Simulation summary

- Ni3Co3PdFe2 (space group #157): EAM (force field) volume 11.7 Å³/atom
- CdCaF4 (space group #123), Y_Cd, substituted fraction x = 1/4: DFT-PBE energy of substitution -5.40 eV
- Au2Ti (space group #139), (001) slab, slab thickness = 4.2 Å: DFT-PBE (remark: doubtful) specific surface energy 1.48 J/m²
- Ba2S3 (space group #109), (110) slab, slab thickness = 4.3 Å: DFT-PBE specific surface energy 0.29 J/m²
- Cr4AlCuS8 (space group #216), V_S× (next to 1 Al and 3 Cr), periodic cell with 28 atoms: LDA+U M_tot per cell 24 μB, highest spin moment of any atom 3.230 μB
- SnZnMgO4 (space group #74), Al_Sn, substituted fraction x = 1/4: PET-OMat-S (machine-learned potential) energy of substitution -1.88 eV
- GeSiN2O (space group #4), (100) slab, slab thickness = 19.2 Å: HSE06@PBE ionization potential (IP) 7.78 eV
- NiCuAl4 (space group P3m1), Si substituting for Al (next to 3 Ni), 1 in 16: DFT-PBEsol mean density of states in a window of roughly ±0.4 eV centred on E_F 0.374 states/eV per atom
- BaSeS (space group Cc), (010) surface, 9.8 Å film: PBEsol+D3(BJ) calculated E_g (direct) 1.236 eV
- InAl3Ni4 (space group #229): DFT (LDA) mean density of states in a window of roughly ±0.4 eV centred on E_F 0.453 states/eV per atom
- rocksalt LaSb: DFT-PBE length of lattice vector a 6.546 Å, density 6.173 g/cm^3, mean NN distance 3.273 Å, minimum atomic pair distance r_min 3.273 Å; vs lab value: a = 6.49 Å (rock salt)
- SnGeS4 (space group I41/a), sheet, 1 layer: PBE+D3(BJ) (remark: doubtful) directionally averaged hole effective mass (harmonic mean) 0.746 m_e
- Ti2CN (space group Pmm2), O substituting for C, 12.5% O: DFT-PBE (remark: doubtful) mean density of states in a window of roughly ±0.4 eV centred on E_F 0.676 states/eV per atom
- Li4Cl3Br (space group #12), (010) slab, slab thickness = 9.1 Å: HSE06@PBE conduction band minimum below the vacuum level 1.43 eV
- MgZn3O4 (space group Cm): SevenNet-0 (machine-learned potential) E_f -1.77 eV per atom
- Ga2Zr3 (space group #127), (100) slab, slab thickness = 7.3 Å: DFT (r2SCAN) work function φ 3.77 eV
- PtCoGeSi (space group #26), (010) slab, slab thickness = 12.1 Å: DFT-PBEsol specific surface energy 2.01 J/m²
- MoVN2 (space group #194), Vac_V×, periodic cell with 32 atoms: DFT (r2SCAN) (remark: doubtful) M_tot per cell 2.76 μB
- ZnCl2 (space group #122): DFT-PBE volume 28.0 Å³/atom; vs lab value: ZnCl2 (P21/c): volume = 25.10 Å³/atom (diffraction)
- BiZn (space group #61), (001) slab, slab thickness = 12.7 Å: DFT-PBE specific surface energy 0.14 J/m²
- Si2CGe (space group P3m1), (11-20) surface, 6.9 Å film: DFT (r2SCAN) specific surface energy 0.44 J/m²
- SnGe2Si5 (space group #8): DFT-PBE excess enthalpy over a mechanical mixture of Cm Sn3Si5 and Cm Ge3Si5 17.96 meV/atom
- ZrHf2S6 (space group #148), two-dimensional crystal, 1-layer slab: LAK ionization potential (IP) 6.83 eV
- CSi3 (space group P3m1): GFN1-xTB (tight binding) mean density of states in a window of roughly ±0.4 eV centred on E_F 0.113 states/eV per atom
- ZrSi2N4 (space group #74): DFT-PBE (remark: doubtful: it includes the strain energy of another functional's geometry) E_f -0.79 eV per atom
- diamond cubic Si (space group Fd-3m), (001) surface, 8.2 Å film, hydrogen-capped: DFT-PBEsol distance between the slab's top and bottom atomic planes, not counting H 6.744 Å, closest contact distance among atoms other than hydrogen 2.342 Å
- CdCl2-type CoCl2 (space group #166): r2SCAN+rVV10 magnetization M 1.00 μB/atom
- WNb2CN2 (space group #156), (11-20) slab, slab thickness = 7.4 Å: DFT-PBE calculated E_g 0.00 eV
- AlAgCo4Ti2 (space group #65), (100) slab, slab thickness = 15.1 Å: PET-OMat-S (machine-learned potential) specific surface energy 2.10 J/m²
- Cu2ClBr (space group Pmc21), (010) surface, 19.8 Å film: DFT-PBEsol conduction band minimum below the vacuum level 4.26 eV
- Pt3Pa (space group #194), (0001) slab, slab thickness = 5.0 Å: DFT (r2SCAN) calculated E_g 0.00 eV
- SnSSe (space group Cm): DFT (LDA) calculated E_g (direct) 0.711 eV